MS2 predicts that BiGaTeO6 (P312) has a calculated band gap of 2.6 eV. Experimentally, BiGaTeO6 (P312) has a band gap of 3.49 eV (298 K, UV-vis diffuse reflectance).